Benchmark for CaFe4O6 (Cmcm)

Volume: lab: 10.61 Å³/atom (diffraction) | calculated: r2SCAN+U 10.61 Å³/atom; r2SCAN meta-GGA 10.42 Å³/atom; r2SCAN+rVV10 10.33 Å³/atom